DFT results

orthorhombic ordered Ba₀.₅Sr₀.₅PtGe₃ (Amm2, #38); PET-OMAD-S (machine-learned potential); cell volume per atom: 20.7 Å3/atom
hexagonal GaW₃C₂ (P6₃/mmc, #194); DFT (r2SCAN); density: 14.44 g cm⁻³; mean NN distance: 2.228 Å; unit-cell parameter a: 3.067 Å; unit cell dimension c: 18.23 Å; d_avg (W site to first-shell neighbours): 2.145 Å
monoclinic Ti₂HfSe₆ (C2/m, #12), (001) in-plane biaxial strain of -0.8%; v2-sregTM; electronic density of states near the Fermi level (within about 0.2 eV): 0.100 states/eV per atom
orthorhombic Au₂V (Cmcm, #63), -1.5% axial strain in the [100] direction; PET-OMat-S (machine-learned potential) (remark: doubtful); strain energy per atom: 1.826 meV atom⁻¹; σ_uniaxial (tensile > 0): -2.445 GPa
triclinic C₄H₆N₄O₃S₂ (P1̄, #2), pressure: 4 GPa; HSE06+D3(BJ) (remark: doubtful: the cell isn't fully relaxed); cell volume per atom: 9.0 Å3/atom [expt.: C4H6N4O3S2 (P-1) at ambient pressure: volume = 10.81 Å³/atom (100 K, diffraction)]
B7N5P2 (R3m); SevenNet-0 (machine-learned potential); frequency of the lowest Γ-point optical mode (negative values denote imaginary frequencies): 109.0 1/cm
Cu2HgSiSeTe3 (P1); PET-OMAD-S (machine-learned potential); K_0: 47 GPa
HfSnPt2S8 (C2/m); DFT (r2SCAN); average electron effective mass: 0.38 m0
tetragonal Ni₄BGe (P4/mmm, #123), using the Ni₄BSi cell parameters; optB88-vdW; electronic density of states near the Fermi level (within about 0.2 eV): 0.338 states/eV per atom
tetragonal Pd₉HfSi₂ (P4/mmm, #123); DFT (r2SCAN); cell volume per atom: 14.7 Å3/atom
hexagonal FeHfSb (P6₃mc, #186); SCAN+rVV10; net magnetization: 0.40 Bohr magnetons per atom
tetragonal MgPb₂NSb (P4/mmm, #123); RPA@r²SCAN; enthalpy of formation: 0.06 eV atom⁻¹